Simulation summary

formula  symmetry  system  functional  remark  result  experiment
Ca3Fe2O12Si3  Ia-3d  -  B3LYP  -  formation energy -2.90 eV/atom  formation enthalpy -5771 kJ/mol (andradite, 298 K)
AgBiP2S6  P-1  -  r2SCAN0  -  calculated band gap 2.93 eV  band gap 1.7 eV (powder, 295 K, diffuse reflectance)
Be4B  P4/nmm  -  BLYP  -  lattice constant a 3.360 Å; lattice constant c 7.002 Å  a = 3.369, c = 7.05 Å (diffraction)
GeK4P4S12  C2/c  -  r2SCAN+D3  -  lattice constant a 11.993 Å; lattice constant b 7.756 Å; lattice constant c 23.161 Å; cell angle β 99.85 degrees  -
Ag2Cs2S4Ti  P42/mcm  -  DFT-LDA  -  calculated band gap 1.35 eV  band gap 2.44 eV (optical absorption)
rhombohedral KIO3  R3m  -  r2SCAN+rVV10  -  cohesive energy 3.23 eV per atom  -
caesium hexafluorohafnate  P-3m1  -  HSE06 hybrid DFT  -  calculated least direct gap 9.37 eV  -
PbCrO4  P21/c  -  BEEF-vdW  -  volume 16.1 Å³/atom  volume 14.67 Å³/atom (diffraction)
TlAsS2  P21/c  on the r2SCAN+rVV10 structure  mTASK  -  calculated band gap 2.58 eV  band gap 1.8 eV (lorandite)
CdI2-type zirconium(IV) selenide  -  geometry: r2SCAN-rVV10  B3LYP  it relaxed far from the starting structure  calculated band gap 1.40 eV  band gap 1.2 eV (1T)
sulvanite Cu3S4V  P-43m  -  SCAN  -  calculated band gap 1.23 eV  band gap 1.3 eV (infrared absorption edge)
fcc Ir  Fm-3m  -  revPBE+D3  -  lattice constant a 3.825 Å  a = 3.839 Å
NbRh3  Pm-3m  -  rVV10  -  lattice constant a 3.926 Å  a = 3.865 Å (L1_2)
disilver tungstate  Pnn2  -  PBE+D3  -  volume 13.5 Å³/atom  -
CdCsSe3Tb  Cmcm  -  vdW-DF-cx  -  volume 30.6 Å³/atom  volume 31.23 Å³/atom (153 K, diffraction)
terbium diboride  P6/mmm  -  vdW-DF2  -  lattice constant a 3.336 Å; lattice constant c 3.989 Å  a = 3.29, c = 3.878 Å (AlB2 type)
Cr3Si-type trimolybdenum silicide  -  -  r2SCAN meta-GGA  -  volume 14.6 Å³/atom  volume 14.61 Å³/atom (diffraction)
Ag2MoI4O14  C2/c  -  revPBE+D3  -  volume 14.9 Å³/atom  volume 14.80 Å³/atom (293 K, diffraction)
wurtzite ZnS  P63mc  -  BLYP  -  isotropic shear modulus 32.3 GPa; isotropic Young's modulus 82.1 GPa; isotropic Poisson's ratio 0.272; elastic constant C11 106 GPa; elastic constant C12 42.5 GPa; elastic constant C13 30.3 GPa  shear modulus 33.3 GPa (single crystal), Young's modulus 87.3 GPa (single crystal), Poisson's ratio 0.31 (single crystal), C11 131.2 GPa, C12 59 GPa (single crystal, ultrasonic), C13 50.9 GPa
alpha-SrSiO3  C2/c  -  PBE0  -  lattice constant a 12.367 Å; lattice constant b 7.165 Å; lattice constant c 10.893 Å; cell angle β 111.64 degrees  a = 12.305, b = 7.129, c = 10.861 Å (single crystal, single-crystal diffraction, on the paper's own axes)
layered perovskite Sr2RuO4  I4/mmm  -  rVV10  -  spin moment of Ru 0.57 μB  -
gillespite I (BaFeO10Si4)  -  -  r2SCAN+D3, Reuss's bound, as under hydrostatic pressure  D3 may have made this false  bulk modulus 86 GPa  bulk modulus 62 GPa (gillespite I (tetragonal), single crystal, isothermal, static compression)
NaCl-type caesium hydride  -  -  DFT (PBE)  -  calculated band gap 2.36 eV  band gap 4.4 eV (at zero pressure)
olivine-type cadmium orthogermanate  Pnma  -  HSE06 hybrid DFT  -  calculated band gap 2.83 eV  band gap 3.15 eV (powder, photoelectrolysis spectra)